First-principles data

Experiment gives Y2Ti2O7 (Fd-3m) a volume of 11.70 Å³/atom (293 K, diffraction). We ran DFT (PBEsol) on pyrochlore Y2Ti2O7 [Fd-3m] and found that its volume is 11.5 Å^3/atom. Experimentally, RbCdAuS2 (Pcca) has a volume of 27.03 Å³/atom (diffraction). When RbCdAuS2 [Pcca] is calculated with DFT (r2SCAN), the volume is 27.7 Å^3/atom.